| crystal | space group | theory | result | expt. |
|---|---|---|---|---|
| ordered MoS1.25Se0.75 | #156 | r2SCAN+D3(BJ) | a 3.217 Å; lattice parameter c 25.16 Å | - |
| BiNbO4 | #2 | DFT (r2SCAN) | a 5.544 Å; lattice parameter b 7.652 Å; lattice parameter c 7.969 Å | a = 5.538, b = 7.618, c = 7.932 Å (single crystal, single-crystal X-ray diffraction, on the paper's own axes) |